1. 4H-SiC in P6_3mc, +1.6% biaxial strain in the (0001) plane: DFT (PBE) atomic volume 10.8 Å^3/atom; vs experimental value: unstrained SiC (24-layer polytype, R3m): volume 10.37 Å³/atom (diffraction)
2. hexagonal indium gallium germanide InGaGe in P6_3/mmc, on the lattice of InAlGe: r2SCAN+D3(BJ) (remark: doubtful: it relaxed to a cell whose proportions differ from the given one's by over 8%) DOS within ~0.2 eV of EF 0.327 states/eV per atom
3. pyrochlore Y2Mn2O7, spins ferromagnetic: DFT (PBEsol) lattice parameter along the a axis 9.855 Å, ρ_calc 5.548 g/cm3, average distance from each atom to its closest neighbor 1.967 Å; vs experimental value: Y2Mn2O7 (Fd-3m): a = 9.912 Å
4. trigonal Cd4SSeTe2 in P3m1, +1% uniaxial strain along [0001]: DFT (PBEsol) lattice parameter along the a axis 4.390 Å, unit-cell parameter c 14.54 Å, ρ_calc 5.585 g/cm3, average distance from each atom to its closest neighbor 2.664 Å, shortest Cd nearest-neighbour distance 2.530 Å, maximum first-shell bond length around cadmium 2.822 Å
5. tetragonal barium zirconium hafnium oxide Ba3ZrHf2O9 in P4/mmm, +1% biaxial strain in the (001) plane: DFT (PBEsol) (remark: without LO-TO splitting) maximum zone-center phonon frequency (no LO-TO splitting) 747 cm⁻¹
6. tetragonal H in I4/mmm, +2.4% uniaxial strain along [001], other dimensions held: rev-vdW-DF2 strain energy Es -0.458 meV atom⁻¹, longitudinal stress in uniaxial tension (+) or compression (−) 0.029 GPa
7. tetragonal CaH2GeO4 in I-42d, at 9 GPa: DFT (r2SCAN) atomic volume 9.5 Å^3/atom
8. TiTa3Co8 in P3m1, +1.5% uniaxial strain along [0001]: DFT (PBEsol) atomic volume 12.2 Å^3/atom
9. trigonal ordered Sn0.25Ge0.375Si0.375 in P3m1, at 2 GPa: PET-OMAD-S (machine-learned potential) (remark: without LO-TO splitting) maximum zone-center phonon frequency (no LO-TO splitting) 448 cm⁻¹
10. orthorhombic tin titanium oxide SnTiO3 in Amm2, at 2.5 GPa: DFT (r2SCAN) atomic volume 12.4 Å^3/atom
11. tetragonal nickel thallium aluminum nitride Ni6TlAlN2 in P4/mmm: DFT (r2SCAN) atomic volume 11.0 Å^3/atom
12. trigonal ordered AlAs0.75Sb0.25 in P3m1: SevenNet-l3i5+D3(BJ) (machine-learned potential) (remark: without LO-TO splitting) maximum zone-center phonon frequency (no LO-TO splitting) 368 cm⁻¹
13. hexagonal aluminum gallium nitride AlGa5N6 in P-6m2: PBE+D3(BJ) orientationally averaged effective hole mass (harmonic average) 1.706 m0
14. orthorhombic GeSi2O6 in C222, +2.25% biaxial strain in the (001) plane, other dimensions held: rigid-ion Morse (force field) strain energy Es 12.27 meV atom⁻¹, mean in-plane stress (negative in compression) 5.657 GPa
15. 4H-Au in P63/mmc, -0.75% uniaxial strain along [0001]: RPBE atomic volume 18.8 Å^3/atom; vs experimental value: unstrained Au (Fm-3m): volume 16.88 Å³/atom (293 K, diffraction)
16. orthorhombic tantalum oxide Ta2O5 in Pmm2: DFT (PBEsol) atomic volume 12.3 Å^3/atom; vs experimental value: Ta2O5 (Pmmm): volume 12.73 Å³/atom (diffraction)
17. trigonal ordered MoS1.5Se0.5 in P-3m1, +1% biaxial strain in the (0001) plane: DFT-LDA orientationally averaged effective hole mass (harmonic average) 0.737 m0, strain energy Es 3.173 meV atom⁻¹, mean in-plane stress (negative in compression) 2.760 GPa
18. orthorhombic lithium gallium oxide LiGaO2 in Pna2_1, -0.5% uniaxial strain along [010]: HSE06@PBE calculated band gap Eg 5.03 eV; vs experimental value: unstrained LiGaO2 (Pna21): band gap 5.2 eV
19. RuCo11 in Pmm2, -2% biaxial strain in the (001) plane: DFT (PBE) DOS within ~0.4 eV of EF 1.089 states/eV per atom, spin polarization around the Fermi energy -31.54 %, maximum site-projected spin moment 1.693 μ_B, strain energy Es 11.11 meV atom⁻¹, mean in-plane stress (negative in compression) -8.415 GPa
20. orthorhombic ordered Pd2Ge0.75Si0.25 in Pmm2: DFT (PBEsol) DOS within ~0.4 eV of EF 0.454 states/eV per atom
21. monoclinic CdZn3Se2Te2 in Pm, +2.4% biaxial strain in the (001) plane, other dimensions held: HSE06@PBE calculated band gap Eg 1.26 eV
22. trigonal GeScSb3Te7 in P3m1: DFT-LDA (remark: doubtful: it includes the strain energy of another functional's geometry) E_f -0.32 eV atom⁻¹
23. PdBrCl in Cc: rev-vdW-DF2 atomic volume 25.1 Å^3/atom
24. monoclinic manganese vanadium oxide MnV2O6 in C2/m: DFT (r2SCAN) maximum site-projected spin moment 4.343 μ_B